Task: estimate the LDA result for Va_W[0] in NbTe₄W in P-6m2 (24-atom supercell, elemental reference states) (remark: doubtful: it includes the strain energy of another functional's geometry).
Answer: defect formation energy 2.23 eV

Q: What does optB86b-vdW give for a (001)-oriented film of Ge₆NbTa₂ (film thickness ca. 14 Å, {0001} surface in the underlying hexagonal setting, W substitution at the outermost Ta positions)?
A: The calculated band gap is 0.00 eV.

Q: What does WC give for CHf₄N₃ in Pm-3m (remark: doubtful: it includes the strain energy of another functional's geometry)?
A: The energy of mixing from HfN and HfC in the Fm-3m structure is -46.18 meV/atom.

Task: estimate the PET-OMAD-S (machine-learned potential) result for Hf2Ti2C3N in R-3m.
Answer: bulk modulus 242 GPa

Task: estimate the MACE-MPA-0 (machine-learned potential) result for Ga_Pb (site 1 of 3) in Pb₅SSe₄ in C2/m (1-in-15 replacement).
Answer: substitution energy 0.70 eV

Task: estimate the GGA-PBEsol result for HZO in P2₁/c.
Answer: shortest distance between two atoms 2.081 Å

Q: What does r2SCAN+D3(BJ) give for SSeSn in C2/m?
A: The calculated band gap is 1.23 eV.
Measurements on SSeSn (alloy, P-3m1) find a band gap of 1.59 eV (nanostructure, diffuse reflectance).

Task: estimate the HSE06@PBE result for the (11-20) surface of Zn2SSe in R3m (7.8 Å film).
Answer: ionization potential 6.59 eV

Q: What does PET-OMAD-S+D3(BJ) (machine-learned potential) give for Zr2Sn2S5Se3 in Pm?
A: The lowest optical phonon at the zone centre (negative if imaginary) is 56.49 cm⁻¹.

Q: What does GGA-PBE give for the (001) surface of rutile CrO2 in P42/mnm (4.4 Å film)?
A: The calculated band gap is 0.49 eV.

Task: estimate the PBE0@PBE result for AgAsO₂(001) in C2 (thickness t = 18.9 Å).
Answer: calculated band gap 4.24 eV

Q: What does GGA-PBE give for Al_Sb[0] (next to 3 Al and 1 Ga) in Al₃As₃Ga₂Sb₂ in P1 (30-atom simulation cell)?
A: The mean outward shift of the defect site's first shell of neighbours is -0.089 Å and the largest shift of a host atom is 0.159 Å.

Task: estimate the GGA-PBE result for a neutral H interstitial in InAlS3 in R3c (30-atom cell).
Answer: calculated widest gap near the Fermi level 1.470 eV and calculated gap between filled and empty levels 0.000 eV

Q: What does GGA-PBEsol give for Ga₂O₈Sc₂Si in C2/m (remark: doubtful)?
A: The hole mass (harmonic mean over directions) is 2.595 m_e.

Q: What does GGA-PBEsol give for CaPd2Si2 in I4/mmm?
A: The density of states within about 0.4 eV of the Fermi level is 0.512 states/eV per atom.

Task: estimate the rev-vdW-DF2 result for MoO₆W in Pmn2₁.
Answer: hole mass (harmonic mean over directions) 1.834 m_e

Q: What does GGA-PBEsol give for Co₂NiRuSi₈ in Cm?
A: The density of states within about 0.4 eV of the Fermi level is 0.343 states/eV per atom.

Task: estimate the optB88-vdW result for PtRu(100) in Pmn2₁ (thickness t = 8.2 Å).
Answer: work function 5.23 eV

Task: estimate the GGA-PBE result for Al₄AsP₃(11-20) in R3m (thickness t = 7.9 Å).
Answer: surface energy 0.81 J/m²

Task: estimate the GGA-PBEsol result for a (10-10)-oriented film of cadmium telluride (film thickness ~12 Å).
Answer: ionization potential 5.38 eV

Q: What does SevenNet-0 (machine-learned potential) give for BaO₆SrTiZr in Pmm2?
A: The elastic Debye temperature is 494.8 K.

Task: estimate the GGA-PBE result for Al₇As₂InP₆ in C2.
Answer: volume 22.1 Å³ per atom

Task: estimate the GGA-PBEsol result for lutetium nitride(001) in Fm-3m (thickness t = 11.7 Å).
Answer: surface energy 1.32 J/m²

Q: What does WC give for Mo₂Si₁₀W₃(010) in Fmmm (thickness t = 7.8 Å) (remark: doubtful)?
A: The density of states within about 0.2 eV of the Fermi level is 0.597 states/eV per atom.